Simulation summary

At the DFT-LDA level, cubic Mn3Sn [Fm-3m, No. 225] (remark: not the ground state) shows a N(E) within ~0.2 eV of E_F of 1.372 states/eV per atom, an average Fermi velocity of 1.769 10⁵ m/s, a spin polarisation of the electronic states near the Fermi level of 2.61 % and a highest spin magnetic moment among all atomic sites of 2.839 μB. In the lab, Mn3Sn (P63/mmc) shows an ordered moment of 2.54 μB (single crystal, for Mn, single-crystal neutron diffraction at 300 K).
At the r2SCAN meta-GGA level, tetragonal Ni7Al [I4/mmm, No. 139] (under biaxial strain of +1.5% in the (100) plane) shows a N(E) within ~0.2 eV of E_F of 0.946 states/eV per atom, a spin polarisation of the electronic states near the Fermi level of -58.80 %, a highest spin magnetic moment among all atomic sites of 0.758 μB, an energy difference ΔE with respect to the unstrained lattice of 3.439 meV/atom and a half-trace of the in-plane stress tensor (compression negative) of 3.324 GPa.
According to HSE06 hybrid DFT, CaRu3SnGe [P-6m2] has a N(E) within ~0.2 eV of E_F of 0.438 states/eV per atom, a spin polarisation of the electronic states near the Fermi level of -9.32 % and a highest spin magnetic moment among all atomic sites of 0.687 μB.
According to HSE06 hybrid DFT, NaCl-type InSe (under biaxial strain of +1.5% in the (001) plane) has a N(E) within ~0.2 eV of E_F of 0.413 states/eV per atom, an average Fermi velocity of 9.368 10⁵ m/s, an energy difference ΔE with respect to the unstrained lattice of 1.501 meV/atom and a half-trace of the in-plane stress tensor (compression negative) of 0.584 GPa.
According to LDA (VWN), trigonal ZrTiSnSe6 [P3m1, No. 156] (ε_[0001] = +1.5%, uniaxial) has a N(E) within ~0.2 eV of E_F of 0.139 states/eV per atom.
According to r2SCAN meta-GGA, tetragonal TiV2Si2 [P4/mbm, No. 127] has a N(E) within ~0.2 eV of E_F of 0.330 states/eV per atom.
According to DFT (PBEsol), hexagonal NbB2 (applied [11-20]–[0001] shear of +2.4%) has a N(E) within ~0.2 eV of E_F of 0.333 states/eV per atom, an average Fermi velocity of 8.310 10⁵ m/s, an energy difference ΔE with respect to the unstrained lattice of 3.987 meV/atom and a tangential stress of 5.778 GPa.
At the DFT-LDA level, tetragonal ReAlPb [P4/nmm, No. 129] shows a N(E) within ~0.2 eV of E_F of 0.624 states/eV per atom.